DFT results

With MGGAC, we obtain for a (0001) slab of rhombohedral La2 O3 (space group R-3c) (10.3 Å slab) a computed minimum direct energy gap of 2.666 eV. In experiments on La2 O3 (C-form, Ia-3), the optical gap is 5.6 eV (film, onset of strong absorption, UV absorption edge).
With optB88-vdW, we obtain for a (100) slab of tetragonal Sc5 Se4 Si1 (space group I4/m) (4.3 Å slab) an electron work function of 3.5 eV.
With r2SCAN, we obtain for Ta on the Ti site (site 2 of 2) in monoclinic O8 Sr2 Ti3 (space group C2/m) (1 of 6 replaced) a computed widest band gap in the vicinity of the Fermi level of 3.171 eV and a computed E_LUMO − E_HOMO of 0.000 eV.
Calculations on cubic Bi2 Pd1 (space group Fm-3m) with r2SCAN yield a volume per atom of 26 Å3/atom. Measurements on Bi2 Pd1 (I4/mmm) find a volume of 24.46 Å³/atom (diffraction).